Computed values

1. RhPd₄Pt₃ in R3̄m: DFT-PBE V/N 15.2 Å^3/atom
2. ScInTe₃ in Fddd: DFT-HSE06 computed E_g (direct) 0.82 eV
3. ordered K₁.₅Li₀.₅O in Ibam: DFT-HSE06 V/N 18.2 Å^3/atom
4. Cs₂LiTlF₆ in Fm3̄m: HSEsol computed band gap 5.62 eV
5. 3R delafossite YCuO₂: DFT-r2SCAN shear elastic modulus 36 GPa, elastic modulus 100 GPa
6. K₂RuSbO₆ in R3: DFT-r2SCAN V/N 15.0 Å^3/atom
7. Ni5Pt2O10 in C2/m: r2SCAN+U magnetic moment per atom 0.00 Bohr magnetons per atom
8. CeZn₃Al₆ in P6̄m2: DFT-r2SCAN V/N 17.8 Å^3/atom
9. Li₂NiCl₄ in Cmmm: r2SCAN+U formation energy per atom -1.62 eV/atom
10. RbV2OTe2 in P4/mmm: r2SCAN+rVV10 shear elastic modulus 33.2 GPa, elastic modulus 82 GPa
11. Ti3VC4 in Pm-3m: DFT-r2SCAN formation energy per atom -0.86 eV/atom
12. TaCrFe₄Ge₂ in R3̄m: DFT-PBE magnetic moment per atom 0.38 Bohr magnetons per atom
13. V2B2As in Cmmm: DFT-PBE formation energy per atom -0.38 eV/atom
14. SrCuSF in P4/nmm: DFT-r2SCAN ρ 5.01 g/cm3, formation energy ΔE_cp relative to the most competing phases -17 meV per atom, atomisation energy per atom 4.69 eV/atom
15. GdScF₆ in Imma: DFT-PBE formation energy per atom -3.97 eV/atom
16. Ra₂BaI₆ in I4/mmm: r2SCAN+rVV10 V/N 48.7 Å^3/atom
17. CsCuCl3 in C2/c: DFT-r2SCAN V/N 27.8 Å^3/atom; vs experimental value: CsCuCl3 (P6122): volume 26.94 Å³/atom (diffraction)
18. LiCoPO₄ in Pna2₁: r2SCAN+U computed band gap 4.17 eV; vs experimental value: LiCoPO4 (Pnma): optical gap 4.6 eV (powder, main absorption edge in diffuse reflectance)
19. CaZrF₆ in P4₂/m: r2SCAN+rVV10 V/N 12.5 Å^3/atom
20. CdSb2O6 in P-31m: DFT-r2SCAN formation energy per atom -1.54 eV/atom
21. SrSnO3 in R-3: r2SCANh computed band gap 4.43 eV; vs experimental value: SrSnO3 (Pnma): optical gap 3.88 eV (298 K, direct allowed, undoped sample, UV-visible absorption)
22. scheelite-type BaWO₄ in I4₁/a: PBEsol, at 300 K with vibrations V(300 K) from PBEsol including phonons 16.66 Å^3/atom
23. MnBe in P6₃/mmc: DFT-r2SCAN V/N 10.8 Å^3/atom
24. FeIrBr₆ in P3̄1c: r2SCAN+U+rVV10 formation energy per atom -0.53 eV/atom
25. N₂S₃Cl₂ in P2₁: r2SCAN+D4 V/N 22.6 Å^3/atom
26. VZn in P4/nmm: DFT-r2SCAN computed band gap 0.00 eV
27. NaBaVS₄ in Ama2: DFT-PBE formation energy per atom -1.32 eV/atom
28. AcBi2NiTcO9 in P21: r2SCAN+U computed band gap 0.68 eV
29. Mg₄PbBi in P4/mmm: DFT-r2SCAN formation energy per atom -0.12 eV/atom
30. MnZr₆I₁₂ in R3̄: r2SCAN+U+rVV10 computed E_g (direct) 0.26 eV
31. CaSnO₃ in R3̄: DFT-r2SCAN V/N 13.4 Å^3/atom; vs experimental value: volume 13.29 Å³/atom (diffraction)
32. SrAg₃O₄ in Pm3̄n: r2SCANh magnetic moment per atom 0.00 Bohr magnetons per atom